Q: What does evGW0@r2SCAN give for Ruddlesden-Popper Ba2SnO4?
A: The calculated direct band gap is 5.263 eV.

Task: estimate the DFT (PBEsol) result for MgZn3S2Te2 [R3m].
Answer: effective mass of electrons 0.13 m0

Q: What does r2SCAN meta-GGA give for Mg2AuSn [P4/mmm]?
A: The room-temperature resistivity is 8.9 micro-ohm cm.

Measurements on unstrained MoIr (Pmma) find a volume of 14.64 Å³/atom (diffraction).
Task: estimate the r2SCAN meta-GGA result for B19 MoIr [Pmma] (biaxial ε_∥ = -2%, (001) plane).
Answer: atomic volume 14.3 Å3/atom

Q: What does PBEsol+DMFT give for W4MoN5 [P-6m2]?
A: The largest local d moment surviving at long times in the paramagnet is 0.122 μB, the largest instantaneous d-electron local moment is 1.714 μB and the effective mass enhancement is 1.036.

Q: What does PET-MAD-S 1.6 (machine-learned potential) give for In4Ga2P3Bi3 [Pmm2]?
A: The incompressibility is 50 GPa.

Q: What does DFT (PBEsol) give for Ba2AuCuP2 [P-6m2]?
A: The atomic volume is 23.7 Å3/atom.

Q: What does HSE06+BSE give for ScAlSi2O7 [C2] (cell parameters taken from LuAlSi2O7)?
A: The binding energy of the lowest Q = 0 exciton is 1.245 eV, the lowest bright exciton energy is 5.112 eV and the refractive index at 589 nm including excitonic effects is 1.854.